InBP₂ [No. 115]
functional: DFT (r2SCAN)
average volume per atom: 18 Å^3/atom

Ge, (001) in-plane biaxial strain of +0.75%
functional: DFT (PBE)
average volume per atom: 24 Å^3/atom
measured: unstrained Ge (Fd-3m): volume 22.64 Å³/atom (298 K, diffraction)

NiPtAl [I4mm]
functional: BLYP
average volume per atom: 14 Å^3/atom

SnGeSSe [R3m]
functional: rSCAN
average volume per atom: 25 Å^3/atom

A15 Zr₃Sn
functional: DFT (PBEsol)
average volume per atom: 22 Å^3/atom
measured: volume 22.31 Å³/atom (diffraction)

zinc blende CdSe [No. 216]
functional: PET-OMat-S (machine-learned potential)
average volume per atom: 30 Å^3/atom
measured: CdSe (P63mc): volume 28.05 Å³/atom (diffraction)

CsCl-type TiRu, at 4.5 GPa
functional: DFT (r2SCAN)
average volume per atom: 14 Å^3/atom
measured: TiRu (Pm-3m) at ambient pressure: volume 14.47 Å³/atom (diffraction)

δ-AuSn [No. 194], (11-20) in-plane biaxial strain of +1.6%
functional: DFT (r2SCAN)
average volume per atom: 23 Å^3/atom
measured: unstrained AuSn (P63/mmc): volume 22.35 Å³/atom (diffraction)